crystal, space group, case, method, remark, result, measured
SnSrNa2Cl6, R3, -, PBEsol+D3, doubtful: it relaxed to a cell whose proportions differ from the given one's by over 8%, theoretical direct band gap 3.468 eV, -
Zn3TeS2, I212121, -, hybrid DFT (HSE06), -, theoretical direct band gap 1.951 eV, -
Bi2SrO6, P-31m, -, PBE0, -, theoretical direct band gap 3.616 eV, -
BeMgZn2S4, P-42m, -1.5% biaxial strain in the (100) plane, hybrid DFT (HSE06), -, theoretical direct band gap 4.138 eV, -
BiTlAg2Cl6, R3, (0001) in-plane biaxial strain of +3%, hybrid DFT (HSE06), -, theoretical direct band gap 4.153 eV, -
PtSnS4, P-3m1, under 1 GPa, HSE06+D3(BJ), -, theoretical direct band gap 2.205 eV, -
Hf2N2S, P-3m1, -, vdW-DF-cx, -, theoretical direct band gap 1.932 eV, -
Zn3PI3, Pm, -, PBEsol+U, -, theoretical direct band gap 1.997 eV, -
HfP2O6F2, P-3m1, -, DFT-PBEsol, -, theoretical direct band gap 4.954 eV, -
ordered Sc0.25Al0.75N, Amm2, -, GW (G0W0 from HSE06), -, theoretical direct band gap 4.932 eV, -
stishovite (SiO2), P42/mnm, -, B3PW91, -, theoretical direct band gap 7.881 eV, "optical gap 8.75 eV (single crystal, 290 K, optical absorption threshold)"
ordered Sr0.2Ca0.8O, C2/m, (001) in-plane biaxial strain of -1.6%, hybrid DFT (HSE06), -, theoretical direct band gap 5.417 eV, -
B2NP, P3m1, +1% biaxial strain in the (10-10) plane, HSEsol, -, theoretical direct band gap 1.706 eV; ΔE vs. the undeformed cell 3.305 meV per atom; average of the two in-plane principal stresses (tension taken as positive) 6.183 GPa, -
AlSe, R3m, -, TPSSh, -, theoretical direct band gap 3.031 eV, -
BiLi2RbBr3Cl3, P1, (100) in-plane biaxial strain of -0.5%, HISS, -, theoretical direct band gap 4.866 eV, -
InAlN2, R-3m, at 10 GPa, WC, -, theoretical direct band gap 2.550 eV, "Al0.5In0.5N (alloy, wurtzite, P63mc): optical gap 2.56 eV (film, sputtered on sapphire, degenerate n-type 10^20-10^21 cm-3, Burstein-Moss shifted)"